According to r2SCAN meta-GGA, A15 V3Si (Pm-3n) has an atomic volume of 12.8 Å³/atom. As measured, it has a volume of 13.30 Å³/atom (diffraction).